First-principles data

BaLaAuS₃ in Cmcm, orthorhombic | SevenNet-l3i5 (machine-learned potential) | atomic volume 26.6 Å³ per atom
Ag3Cu in P63/mmc | WC | atomic volume 15.4 Å³ per atom
YAl2 in P6/mmm, +1% biaxial strain in the (0001) plane | MS-B86bl | atomic volume 21.4 Å³ per atom
Ag2HgGeS3Te in Cm, +1.5% biaxial strain in the (001) plane | hybrid DFT (HSE06) | atomic volume 25.5 Å³ per atom
Y2In2AlN5 in R-3m | DFT (PBEsol) | atomic volume 12.4 Å³ per atom
Pd₂InHf in P4/mmm, tetragonal | r²SCAN-L | atomic volume 18.4 Å³ per atom
MnMoN₂ in P6₃/mmc, hexagonal | DFT (r2SCAN) (remark: not the ground state) | atomic volume 10.1 Å³ per atom
Fe₆ZnSi in P4/mmm, tetragonal | DFT (r2SCAN) (remark: doubtful: it relaxed to a cell whose proportions differ from the given one's by over 8%) | atomic volume 11.7 Å³ per atom
ZrAs₂O₆F₂ in P-3m1, trigonal, under an applied pressure of 4 GPa | DFT (LDA) | atomic volume 11.9 Å³ per atom
Ca3RhC4 in C2/m | DFT (PBEsol) | atomic volume 15.6 Å³ per atom
YPd2Sn in Fm-3m | DFT (r2SCAN) | atomic volume 19.2 Å³ per atom [experiment: volume 18.81 Å³/atom (diffraction)]
Li₃POSe₃ in Cm, monoclinic | hybrid DFT (HSE06) | atomic volume 19.5 Å³ per atom
magnesium zirconium trioxide (MgZrO₃) in Imma, orthorhombic | DFT (PBEsol) | atomic volume 11.8 Å³ per atom
AgHgPO4 in Pc | SevenNet-l3i5+D3(BJ) (machine-learned potential) (remark: doubtful: it relaxed to a cell whose proportions differ from the given one's by over 8%) | atomic volume 15.1 Å³ per atom
CaAuAs in P-6m2, hexagonal, +1.5% uniaxial strain parallel to [1-100] | PET-MAD-S 1.6 (machine-learned potential) | atomic volume 22.9 Å³ per atom
1T-palladium diselenide in P-3m1, trigonal | DFT (PBEsol) | atomic volume 19.2 Å³ per atom [experiment: PdSe2 (Pbca): volume 21.20 Å³/atom (diffraction)]